Computed values

With r2SCAN, we obtain for AlGaZn4As2Se4 (Pmm2) a volume of 22.8 Å³/atom.
With r2SCAN, we obtain for La4AlBiTe2 (lanthanum aluminum bismuth telluride) (P4/mmm) a volume of 34.8 Å³/atom.
Calculations on TiPd2 (Immm) with r2SCAN yield a volume of 15.2 Å³/atom.
With r2SCAN, we obtain for CoTiTa3O10 (cobalt titanium tantalum oxide) (P4_2nm) a volume of 11.3 Å³/atom.
With r2SCAN, we obtain for Ga3RhO6 (gallium rhodium oxide) (P2_1/c) a volume of 10.8 Å³/atom.
With r2SCAN, we obtain for CaAlSiN3 (Cc) a volume of 11.7 Å³/atom.
With r2SCAN, we obtain for La2Mn2Ni15 intermetallic (R-3m) a volume of 13.1 Å³/atom.
Calculations on Mo7Se8 (P-1) with r2SCAN yield a volume of 21.1 Å³/atom.
With r2SCAN, we obtain for G-phase Co16Zr6Ge7 a volume of 13.4 Å³/atom.
With r²SCAN+U, we obtain for La2MgHfO6 (lanthanum magnesium hafnium oxide) (R-3) a volume of 13.1 Å³/atom.
Calculations on CsLiAl4Sb2Te4 (I-4m2) with r²SCAN+rVV10 yield a volume of 31.7 Å³/atom.
Calculations on monoclinic VInO4 (C2/m) with r²SCAN+rVV10 yield a volume of 13.7 Å³/atom. Experiment gives VInO4 (Cmcm) a volume of 13.53 Å³/atom (diffraction).
Calculations on Bi2OsO6 (bismuth osmium oxide) (P4_2/mnm) with r2SCAN yield a volume of 14.9 Å³/atom.
Calculations on Ga3P6N13 (R3m) with r2SCAN yield a volume of 11.5 Å³/atom.
With r2SCAN, we obtain for BaAl2C2 (barium aluminum carbide) (P-3m1) a volume of 15.3 Å³/atom.
With r2SCAN, we obtain for Rb2LiInF6 (rubidium lithium indium fluoride) (Fm-3m) a volume of 14.7 Å³/atom.
With HSE06, we obtain for BiFeO3 (bismuth iron oxide) (Pcca) a volume of 14.4 Å³/atom. As measured, BiFeO3 (R3c) has a volume of 12.47 Å³/atom (295 K, diffraction).
Calculations on CsZr4N5 (R-3m) with r²SCAN+rVV10 yield a volume of 14.0 Å³/atom.
With r²SCAN+rVV10, we obtain for BeTe (beryllium telluride) (Pnnm) a volume of 23.4 Å³/atom.
With r2SCAN, we obtain for Nd2NiGe3 (neodymium nickel germanide) (Imm2) a volume of 21.1 Å³/atom.
Calculations on Ba6Mg19Al4 intermetallic (F-43m) with r2SCAN yield a volume of 29.3 Å³/atom.
Calculations on CaTi5O11 (Pnma) with r2SCAN yield a volume of 11.9 Å³/atom.
Calculations on Lu3C (lutetium carbide) (P-3m1) with LDA yield a volume of 21.0 Å³/atom.
With r2SCAN, we obtain for AgF3 (silver fluoride) (P6_122) a volume of 14.1 Å³/atom.
With r²SCAN+rVV10, we obtain for Ba3SnS (barium tin sulfide) (Pnma) a volume of 41.4 Å³/atom.
Calculations on Ru3Al intermetallic (P6_3/mmc) with r2SCAN yield a volume of 13.8 Å³/atom.
Calculations on Sc2InN (scandium indium nitride) (P6_3/mmc) with PBEsol yield a volume of 16.7 Å³/atom.
Calculations on Li2CaZr2N4 (R-3m) with r2SCAN yield a volume of 11.5 Å³/atom.
Calculations on Mn2FeGaAl2 intermetallic (P4/mmm) with r2SCAN yield a volume of 13.6 Å³/atom.
With r2SCAN, we obtain for BeBaSiO2F4 (P2_1) a volume of 14.5 Å³/atom.
With r2SCAN, we obtain for MgSi5P2 (P-4m2) a volume of 20.6 Å³/atom.
Calculations on Y2MoO6 (yttrium molybdenum oxide) (C2) with r²SCAN+U yield a volume of 13.0 Å³/atom. In experiments on Y2MoO6 (C2/c), the volume is 12.70 Å³/atom (diffraction).